Computed values

Crystal; Symmetry; Case; measured; Theory; Remark; Result
CaC2 (calcium carbide); I4/mmm, no. 139; -; CaC2 (P-1): volume = 16.32 Å³/atom (diffraction); PET-OMat (a learned potential that was trained on PBE), at its own relaxed structure and not DFT's; -; volume 16.1 Å³ per atom
Cu4O3; I41/amd; -; a = 5.837, c = 9.932 Å (paramelaconite); AM05; -; "lattice constant a 5.837 Å; lattice constant c 9.723 Å"
α-phosphorus sesquisulfide; -; -; a = 10.456, b = 9.548, c = 13.625 Å (diffraction, on the paper's own axes); r²SCAN+D4; -; "lattice constant a 10.477 Å; lattice constant b 9.603 Å; lattice constant c 13.778 Å"
Cs2SO4; Pnma; -; formation enthalpy = -339.38 kcal/mol (II, single crystal); RPBE; -; energy of formation -1.72 eV per atom
Bi4Ge3O12 (bismuth germanate); I-43d, no. 220; geometry: r2SCAN; band gap = 4.1 eV (eulytite, 298 K, approximate); G₀W₀@HSE06; -; calculated band gap 5.99 eV
Cs2CO3 (cesium carbonate); P2_1/c, no. 14; -; volume = 21.21 Å³/atom (diffraction); PBE0; -; volume 22.0 Å³ per atom
triclinic CuWO4; P-1; -; -; HSE06; -; "isotropic shear modulus 53.1 GPa; isotropic Young's modulus 135 GPa; isotropic Poisson's ratio 0.273; elastic constant C11 180 GPa; elastic constant C12 101 GPa; elastic constant C13 97.7 GPa"
BaTi4O9 (barium tetratitanate); Pmmn, no. 59; -; refractive index = 2.38 (orthorhombic, at 589 nm, least principal value); HSEsol; of the electrons alone, at long wavelengths; "refractive index 2.18; birefringence 0.0616"
zircon-type yttrium arsenate; I4_1/amd, no. 141; -; volume = 12.40 Å³/atom (diffraction); BLYP; -; volume 13.8 Å³ per atom
D019 Mg3Cd; -; -; a = 6.28, c = 5.08 Å (DO19); MS2; -; "lattice constant a 6.235 Å; lattice constant c 5.049 Å"
Y5Sn3; P63/mcm; -; formation enthalpy = -582.4 kJ/mol (calorimetry); HSE06+D3; -; energy of formation -0.98 eV per atom
o-LuFeO3; -; structure from r2SCAN with a Hubbard U correction; optical gap = 2.06 eV (orthorhombic perovskite, powder, UV-visible absorbance); TASK; -; calculated least direct gap 2.47 eV
Bi12GeO20; I23, no. 197; -; -; HSE06; -; energy of formation -1.19 eV per atom
B2 RuAl; Pm-3m; -; -; optB88-vdW; -; "elastic constant C33 317 GPa; elastic constant C44 116 GPa; elastic constant C66 116 GPa"
rocksalt titanium nitride; -; -; longitudinal speed of sound = 9.4 km/s (Brillouin scattering), transverse speed of sound = 5.72 km/s (Brillouin scattering), Debye temperature = 650 K; PBE; -; "longitudinal speed of sound 9.93 km/s; transverse speed of sound 5.91 km/s; Debye temperature 915 K"
rock-salt AgCl; Fm-3m; -; formation enthalpy = -127.07 kJ/mol (cerargyrite, 298 K); r²SCAN+D3; -; energy of formation -0.66 eV per atom
rock-salt SnTe; Fm-3m; -; bulk modulus = 43.3 GPa (cubic, single crystal, 250 K, from single-crystal elastic constants); optB88-vdW; -; bulk modulus 42 GPa
KYbSiS4; P2_1, no. 4; -; KYbSiS4 (monoclinic): band gap = 2.34 eV (single crystal); r²SCAN+rVV10, corrected for spin-orbit coupling; -; calculated band gap 0.23 eV
Th2Se5; Pbcn, no. 60; geometry: r2SCAN; -; CAM-B3LYP; -; calculated least direct gap 3.63 eV
hexagonal vanadium disilicide; -; -; formation enthalpy = -30 kcal/mol, or -0.434 eV/atom (298 K); PET-OMATPES (a learned potential that was trained on r²SCAN), at its own relaxed structure and not DFT's; -; energy of formation -0.46 eV per atom
tetragonal CsAuCl3 perovskite; -; -; volume = 30.49 Å³/atom (diffraction); SCAN; -; volume 30.3 Å³ per atom
M-fergusonite samarium niobate; -; -; -; PBE; -; volume 13.3 Å³ per atom
Sr5Nb4O15; P-3c1, no. 165; -; volume = 13.30 Å³/atom (293 K, diffraction); HSEsol; -; volume 12.9 Å³ per atom
Tb3Fe5O12; Ia-3d; -; -; vdW-DF3-opt2; 4f levels left out; calculated band gap 0.52 eV